Simulation summary

## Sr2Au3Al6 [P-62m]
DFT-HSE06 results
calculated band gap: 0.0 eV

## Ta3C2 [R-3c], (10-11) surface, 9.0 Å film
HSE03 results
calculated band gap: 0.0 eV

## (101) Nb5AlSn2 surface [I4/mcm], film thickness 4.6 Å
DFT-HSE06 results
calculated band gap: 0.0 eV

## (110) HfAu2Zn surface [Fm-3m], film thickness 6.9 Å
DFT-HSE06 results
calculated band gap: 0.0 eV

## (010) Rb2ZrCl4Br2 surface [C2/m], film thickness 14.5 Å
optPBE-vdW results
calculated band gap: 3.3 eV
expt.: bulk Rb2ZrCl4Br2 (alloy, Fm-3m): optical gap 3.78 eV (optical band gap)

## TlKS [Pnma]
MN12-SX results
calculated band gap: 2.0 eV

## Rh7Al3 [C2/m]
r2SCAN-L results
calculated band gap: 0.0 eV

## (110) full-Heusler MnFe2Ge surface, film thickness 6.0 Å
DFT-PBEsol results
remark: doubtful
calculated band gap: 0.0 eV

## LaRu2B2, thin (010)-oriented layer, ~9 Å thick
BEEF-vdW results
calculated band gap: 0.0 eV

## ordered GaP0.8Sb0.2 [Cm]
HSE12 results
calculated band gap: 1.7 eV

## Cu3Au-type ZrPt3
HSE12 results
calculated band gap: 0.0 eV

## (11-20) Pt2AgB surface [R3m], film thickness 4.5 Å
DFT-PBEsol results
calculated band gap: 0.0 eV